InGaY2N4 in P-42m / PBE / bulk modulus 119 GPa
anatase-type iridium dioxide / r2SCAN / bulk modulus 214 GPa
VIr2TaO8 in Cmm2 / SevenNet-0 (machine-learned potential) / bulk modulus 218 GPa
SnGeS2 in Cm / PET-OMat-S (machine-learned potential) / bulk modulus 34 GPa
TlInSSe in R3m / SevenNet-l3i5 (machine-learned potential) / bulk modulus 43 GPa
GeSi9 in R3m / SevenNet-0 (machine-learned potential) / bulk modulus 91 GPa
In2Ga3AlP6 in P3m1 / GFN1-xTB (tight binding) / bulk modulus 71 GPa
Sn5Si3 in P-43m / PBEsol / bulk modulus 55 GPa
CaPd5 in P6/mmm / r2SCAN / bulk modulus 129 GPa
fcc cobalt metal / PBE / bulk modulus 215 GPa [expt.: bulk modulus 182 GPa (300 K)]
α-Sn in Fd-3m / revPBE / bulk modulus 34 GPa [expt.: bulk modulus 43 GPa (diamond cubic (alpha))]
Li6BiAsO8 in P2 / SevenNet-l3i5 (machine-learned potential) / bulk modulus 83 GPa
SnGe in C2/m / PBEsol / bulk modulus 64 GPa
Cd5BeS3Se3 in P3m1 / PBEsol / bulk modulus 59 GPa
Fe2PdNi in P4/mmm / MACE-MPA-0 (machine-learned potential) / bulk modulus 160 GPa
CoZnCr4O8 in F-43m / rigid-ion Morse (force field) / bulk modulus 188 GPa
Mg2ZnSTe2 in P3m1 / MACE-MPA-0+D3(BJ) (machine-learned potential) / bulk modulus 42 GPa
Co3PdSi4 in R3 / SevenNet-l3i5 (machine-learned potential) / bulk modulus 216 GPa
W3Al in Pm-3n / PBEsol / bulk modulus 269 GPa
Hf2ZrGe2O10 in R3m / PET-OMat-S (machine-learned potential) / bulk modulus 227 GPa
ZrGeSi2O8 in C2 / rigid-ion Morse (force field) / bulk modulus 3 GPa
Pb2CGe in Cm / PET-MAD-S 1.6 (machine-learned potential) / bulk modulus 48 GPa
HfTaC2 in P4/mmm / optB88-vdW / bulk modulus 283 GPa
naquite (iron monosilicide) / PBE / bulk modulus 218 GPa [expt.: bulk modulus 184.7 GPa (B20, powder, 300 K, X-ray diffraction in diamond anvil cell)]